Compound  Symmetry  Case  Method  Result  experiment
CaGaGeH  P3m1  -  DFT (PBE)  volume per atom 18 Å3/atom  volume 17.90 Å³/atom (diffraction)
beta-tin silicon  I41/amd  (001) facet, 10.6 Å slab  DFT (PBEsol)  mean nearest-neighbor separation 2.436 Å; separation of the film's two opposite outermost atomic planes 9.265 Å; separation of the closest pair of atoms 2.425 Å  -
Pt2Si3 (platinum silicide)  P63/mmc  -  r2SCAN+rVV10  DOS within ~0.4 eV of EF 0.232 states/eV per atom  -
ordered MoS1.5Te0.5  P3m1  -  PBE0  computed largest eigenvalue gap in the neighborhood of the Fermi level 1.502 eV; computed energy separation between the highest filled and lowest empty states 1.502 eV  -